DFT results

MgNbCo2 (space group P4/mmm) by HSEsol -> magnetic moment 0.50 μB per atom
Li5 P1 Te1 (space group #123) by MACE-MPA-0 (machine-learned potential) -> volume 17.3 Å³ per atom
Ag1 Cd1 Cu1 S3 Se1 Sn1 (space group #1), -3% biaxial strain in the (010) plane by LDA -> volume 21.9 Å³ per atom
Mg1 O2 Zn1 (space group #123), +0.5% uniaxial strain along [110] by GW (G₀W₀@r²SCAN) -> calculated band gap 3.87 eV; vs measured: Mg0.5Zn0.5O (alloy): band gap = 4.5 eV (film, metastable solid solution)
trigonal Se (space group P3121) by PBEsol on HSE06 bands with spin–orbit coupling -> electron mobility at 300 K (mean over directions) 292.9 cm²/(V s), electron mobility at 300 K (in the basal plane) 194.4 cm²/(V s), electron mobility at 300 K (along c) 490.1 cm²/(V s), electron mobility at 300 K (in the strained plane, on average) 194.4 cm²/(V s), electron mobility at 300 K (normal to the strained plane) 490.1 cm²/(V s), hole mobility at 300 K (mean over directions) 47.62 cm²/(V s); vs measured: electron mobility = 2 cm²/(V s) (293 K), hole mobility = 0.15 cm²/(V s) (trigonal, single crystal, 1e+14 carriers per cm³, 298 K, Hall mobility, approximate, thermally activated mobility, not lattice-limited, Hall effect and conductivity)
S2 Sb2 Se1 (space group #166), -0.75% biaxial strain in the (0001) plane by r²SCAN+D3(BJ) -> calculated smallest direct gap 0.676 eV; vs measured: S2 Sb2 Se1 (alloy, Pnma): band gap = 1.42 eV (film, optical transmission)
Cs3NaMoWO8 (space group P3m1), +0.5% biaxial strain in the (0001) plane by HSE -> calculated band gap 6.21 eV
CuHf2As3 (space group P-4m2), on the lattice of CuHf2Sb3 by PET-OMat-S (machine-learned potential) (remark: without LO-TO splitting) -> highest zone-center phonon 136 cm⁻¹
La2 P2 Pd1 Pt1 (space group #187), +1% biaxial strain in the (0001) plane by LDA -> volume 20.3 Å³ per atom
Al1 La1 Ni1 (space group #189) by r²SCAN -> formation energy -0.50 eV per atom
Au1 Pt2 Zn1 (space group #119) by r²SCAN -> calculated band gap 0.00 eV
Mg4 S1 Se2 Te1 (space group #38) by HISS -> bulk modulus 49 GPa
Ge5 S1 Se1 Te3 (space group #8), +1% biaxial strain in the (001) plane by LDA -> volume 24.0 Å³ per atom
Ba1 Si1 Sr1 (space group #216) by r²SCAN (remark: without LO-TO splitting) -> highest zone-center phonon 173 cm⁻¹
Cd2 In1 Li1 S4 (space group #121) by GGA-PBEsol -> electron effective mass 0.20 electron masses
Bi1 Na1 Se2 (space group #166), on the lattice of NaErSe2 by PET-OMat-S (machine-learned potential) (remark: without LO-TO splitting) -> highest zone-center phonon 177 cm⁻¹
TiPtAl5 (space group P4/mmm) by SevenNet-0 (machine-learned potential) -> bulk modulus 109 GPa
CuAl3 (space group P2/c) by LDA -> density of states within about 0.2 eV of the Fermi level 0.338 states/eV per atom
Ir1 Ta2 W2 (space group #139) by GGA-PBEsol (remark: without LO-TO splitting) -> highest zone-center phonon 192 cm⁻¹
Ag1 F6 K1 Zr1 (space group #149) by r²SCAN -> electron effective mass 0.74 electron masses
Ag3 Al4 Zn5 (space group #8) by SOGGA -> volume 15.2 Å³ per atom
Al1 Cu5 (space group #65) by r²SCAN -> volume 11.9 Å³ per atom
In3 Na3 S5 Se1 (space group #157), at 0.5 GPa by GGA-PBEsol -> calculated band gap 1.77 eV
Cu4 Li1 Zr1 (space group #216), +1.5% shear strain between [110] and [001] by r²SCAN -> density of states within about 0.2 eV of the Fermi level 0.553 states/eV per atom, energy relative to the unstrained cell 0.658 meV/atom, shear stress 0.991 GPa
Cd2 O4 Ti1 (space group #12) by MACE-MPA-0+D3(BJ) (machine-learned potential) -> bulk modulus 131 GPa
Lu3C2 (space group P-3m1) by LDA -> density of states within about 0.2 eV of the Fermi level 0.561 states/eV per atom
thortveitite-type cobalt pyroarsenate by TM (remark: doubtful) -> hole mass (harmonic mean over directions) 5.173 m_e
Rh6 Sb1 Sn1 (space group #225) by r²SCAN -> formation energy -0.25 eV per atom
KPt2As2 (space group I4/mmm), on the lattice of KCo2As2 by r²SCAN (remark: without LO-TO splitting) -> highest zone-center phonon 266 cm⁻¹
BAl3P2As2 (space group Pmm2) by GGA-PBEsol (remark: without LO-TO splitting) -> highest zone-center phonon 599 cm⁻¹
Hg1 Pb2 Te4 Zn1 (space group #25) by N12 -> lowest optical phonon at the zone centre (negative if imaginary) 15.72 cm⁻¹
Ag1 In1 Sb2 (space group #25) by r²SCAN -> formation energy 0.23 eV per atom